Computed values

When BaAgAl2 [No. 166] is calculated with r2SCAN, the magnetization is 0.077 T and the Fermi-level spin polarization is -24 %.

When CsErMnBr6 [No. 149] is calculated with r2SCAN+U+rVV10, the density of states effective mass for electrons is 2.6 m_0, the effective density of states in the conduction band at 300 K is 1e+20 per cm³, the ΔE to next CB (same spin) is 0.01 eV, the exchange splitting between the conduction band minima of the two spin channels is 0.04 eV, the effective mass of a hole (m*h) is 7.3 m_0 and the hole DOS mass mdh is 6.6 m_0.

We ran r2SCAN on MgIn2 [No. 71] and found that its absorption cross section per unit volume of a small sphere in water from 400 to 700 nm is 3.8 μm²/μm³ and its absorption cross section per unit volume of a small sphere in water from 700 to 1350 nm is 1.6 μm²/μm³.

When tungsten semicarbide [No. 58] is calculated with r2SCAN, the elastic constant C44 is 176 GPa, the elastic constant C55 is 178 GPa and the elastic constant C66 is 228 GPa.

We ran r2SCAN on SrPd2GaGe [No. 129] and found that its width of the hyperbolic region is 0.00 eV and its mean interband ε″ (800–2500 nm) is 35.

When strontium hexafluorotitanate [No. 225] is calculated with r2SCAN, the compression modulus is 54 GPa.

We ran r2SCAN on Mg2SnN [No. 166] and found that its ρλ along the worst axis is 43.4 ×10⁻¹⁶ Ω m².

We ran r2SCAN on chromium mononitride [No. 71] and found that its elastic shear modulus is 193 GPa, its Young's modulus (Y) is 467 GPa, its Poisson's ratio ν is 0.21, its mass density is 6.17 g/cc, its inverse volume compressibility is 266 GPa and its A^U is 0.30. Experiment gives CrN (Fm-3m) a Young's modulus of 400 GPa (298 K) and a Poisson's ratio of 0.22 (film). Experiment gives CrN (NaCl type, Fm-3m) a density of 6.1 g/cm³ (X-ray density, X-ray powder diffraction). Experiment gives CrN (Pnma) a bulk modulus of 262 GPa (powder, 295 K, synchrotron XRD in a diamond-anvil cell).

When Ta14NbMo [Cmmm] is calculated with r2SCAN, the ρλ along the worst axis is 9.27 ×10⁻¹⁶ Ω m².

When ZrPtZn5 [No. 123] is calculated with r2SCAN, the Zr 4d electron count per atom (filled states) is 4.0, the occupied Zr 4d band center relative to the Fermi level is -1.93 eV, the Pt 5d electron count per atom (filled states) is 9.3, the occupied Pt 5d band center relative to the Fermi level is -3.62 eV, the Zn 3d electron count per atom (filled states) is 10 and the occupied Zn 3d band center relative to the Fermi level is -7.25 eV.

We ran r2SCAN+rVV10 on AgMn2SnSe4 [I-42m] and found that its elastic constant C11 is 57.0 GPa, its elastic constant C12 is 44.9 GPa, its elastic constant C13 is 46.3 GPa, its elastic constant C33 is 61.8 GPa, its elastic constant C44 is 4.8 GPa and its elastic constant C66 is 14.2 GPa.

We ran r2SCAN+rVV10 on Cs2CoS2 [No. 72] and found that its maximum spin moment within an atomic sphere is 2.27 Bohr magnetons.

When ZnCr5Se8 [No. 216] is calculated with r2SCAN, the orbital-resolved DOS at EF for Zn 3d (eV⁻¹ per Zn atom) is 0.008, the orbital-resolved DOS at EF for Cr 3d (eV⁻¹ per Cr atom) is 0.62 and the orbital-resolved DOS at EF for Se 4p (eV⁻¹ per Se atom) is 0.27.

We ran r2SCAN+U shifted to the HSE06 gap on Ba2NiRhO6 [No. 225] and found that its refractive index in the long-wavelength limit is 3.04, its ε_inf is 9.25, its n at 589 nm is 3.15, its E_onset (direct absorption, α = 1/μm) is 1.33 eV, its calculated optical absorption onset relative to Eg is 0.09 eV and its E_onset (direct absorption, α = 10/μm) is 1.67 eV.

We ran r2SCAN on La2Pd4AuSi3 [No. 115] and found that its minimum Pd–Si interatomic distance is 2.37 angstrom, its minimum Pd–Au interatomic distance is 2.65 angstrom and its minimum La–Pd interatomic distance is 3.21 angstrom.

We ran r2SCAN+rVV10 on Rb2Cu2ZrTe4 [C222] and found that its me* along a is 0.43 m_0, its electron mass parallel to the c-axis is 0.55 m_0 and its electron effective mass along b is 2.1 m_0.

When MgVPt6 [No. 123] is calculated with r2SCAN, the ρλ along the worst axis is 17.6 ×10⁻¹⁶ Ω m².

We ran r2SCAN+rVV10 on Ag4GeSb3Te8 [No. 166] and found that its plasma frequency is 3.51 eV, its √⟨v_F²⟩ is 6.81 ×10⁵ m/s, its product of resistivity and mean free path is 28.2 ×10⁻¹⁶ Ω m², its smallest principal plasma frequency is 3.29 eV, its maximum Drude plasma frequency is 3.61 eV and its electrical resistivity times electron mean free path (ρ·λ) for transport along the best axis is 26.9 ×10⁻¹⁶ Ω m².

We ran r2SCAN on Ag2PO4 [No. 2] and found that its elastic constant C11 is 185 GPa, its elastic constant C12 is 57.1 GPa, its elastic constant C13 is 51.9 GPa, its elastic constant C22 is 95.8 GPa, its elastic constant C23 is 43.0 GPa and its elastic constant C33 is 88.5 GPa.

We ran r2SCAN on Sc8Mo [No. 139] and found that its total magnetic moment per atom is 0.00 μB per atom.

When ordered GeTe0.8Se0.2 [No. 139] is calculated with HSE06, the calculated Eg^dir is 0.36 eV, the calculated Eg^SOC is 0.21 eV and the calculated direct gap Eg,dir with spin-orbit coupling included is 0.21 eV.

We ran r2SCAN on Y4Ir7Si6 [Im-3m] and found that its calculated Eg^SOC is 0.00 eV.

When TaFe2 [No. 227] is calculated with r2SCAN, the elastic shear modulus is 101 GPa, the Young's modulus (Y) is 260 GPa, the Poisson's ratio ν is 0.28, the mass density is 12.1 g/cc, the inverse volume compressibility is 200 GPa and the A^U is 0.23. In experiments on TaFe2 (P63/mmc), the Young's modulus is 282 GPa (nanoindentation).

We ran r2SCAN on Y3Sc3NiTe2 [No. 189] and found that its Te 5s electron count per atom (filled states) is 1.6, its occupied Te 5s band center relative to the Fermi level is -12.76 eV, its Te 5p electron count per atom (filled states) is 4.5 and its occupied Te 5p band center relative to the Fermi level is -4.58 eV.

We ran r2SCAN on La3AuGa3 [No. 12] and found that its shortest Ga–Ga bond length is 2.53 angstrom, its minimum Au–Ga interatomic distance is 2.67 angstrom and its minimum La–Ga interatomic distance is 3.22 angstrom.

When Sc9Sn3C2 [No. 164] is calculated with r2SCAN (remark: metallic, and in good metals electrons carry most of the heat), the bulk/shear modulus ratio is 1.65, the P-wave velocity VP is 5.87 km s⁻¹, the transverse wave speed cT is 3.40 km s⁻¹, the average speed of sound is 3.77 km s⁻¹, the characteristic Debye temperature Θ is 414 K and the κL,min is 0.96 W/(m·K).

We ran HSE06 on Sr2InTaO6 [No. 225] and found that its calculated energy band gap is 5.96 eV. As measured, Sr2InTaO6 (P21/c) has a band gap of 3.84 eV (powder, diffuse reflectance).

We ran r2SCAN+U on ScVO3 [R-3] and found that its energy above hull (E_hull) is 46 meV atom⁻¹ and its mass density is 4.37 g/cc.

We ran r2SCAN on Mg4Rh2Bi5 [P2/m] and found that its width of the hyperbolic region is 0.00 eV and its mean interband ε″ (800–2500 nm) is 38.

When Ba3Be2O5 [P21/c] is calculated with r2SCAN, the effective hole mass 14° away from the [101] direction is 1.2 m_0, the m*h,b is 3.6 m_0 and the effective hole mass 25° away from the [10−1] direction is 4.7 m_0.

We ran r2SCAN on CaPt6Ga4 [No. 187] and found that its real permittivity ε′ at 633 nm is -1.9 and its optical dielectric constant (imaginary part, 633 nm) is 20.

We ran r2SCAN on Sc4MgRu5 [No. 123] and found that its electric field gradient (EFG) Vzz at magnesium nuclei is -0.03 ×10²¹ V/m².